r2SCAN meta-GGA gives the Pd-Cu-Au-In compound Pd₆CuAuIn₂ (space group C2) (periodic 1/1 multilayer) a volume of 16 Å³ per atom. HSE06+BSE predicts that tetragonal KNbO₃ has a median optical excitation energy of 6.252 eV. When Co0.5Ni0.5 (alloy, fcc, Fm-3m) is measured, the saturation moment per atom is 1.173 μB (298 K). r2SCAN+rVV10 gives CoNi (space group P4/nmm) a net magnetic moment μ of 1.3 Bohr magnetons per atom. DFT (PBEsol) predicts that mercury ruthenium phosphide (HgRu₂P) (space group Cmcm) has a N(E) within ~0.4 eV of E_F of 0.691 states/eV per atom. Experimentally, YOs2 (P63/mmc) has a formation enthalpy of -74.4 kJ/mol (powder, direct synthesis calorimetry at 1473 K). HSE06 hybrid DFT predicts that the Y-Os compound YOs₂ (space group Fd3̄m) has a ΔH_f of -0.2 eV per atom. DFT-LDA predicts that the Hf-Zr-Cu-Ga compound HfZrCu₂Ga₂ (space group P3̄m1) (periodic 1/1 multilayer) has a ΔH_f of -0.5 eV per atom. DFT (PBEsol) gives CuAgP₂N₄ (space group P222₁) (periodic 2/2 multilayer) a volume of 10 Å³ per atom. As measured, TaCo2 (Fd-3m) has a volume of 12.59 Å³/atom (diffraction). PET-OMat-S (machine-learned potential) predicts that the Ta-Co compound TaCo₂ (space group Cmmm) has a volume of 13 Å³ per atom. SOGGA gives Cr2Mn3In (space group P4/mmm) a ΔH_f of 0.1 eV per atom. DFT (PBEsol) predicts that rubidium barium phosphide (RbBaP) (space group F4̄3m) has a Hill-averaged Poisson ratio of 0.320, a polycrystalline longitudinal elastic wave velocity v_l of 3.197 km/s, a v_t (polycrystal) of 1.644 km/s and a Debye temperature from elastic constants of 163.2 K. AM05 gives Rb₂Cu₂SSe (space group Amm2) a computed bandgap of 1.7 eV. DFT (PBEsol) gives the Fe-Pd-Pt-Ni compound Fe₃Pd₂Pt₂Ni (space group I4mm) (periodic 1/1 multilayer) a compression modulus of 217 GPa.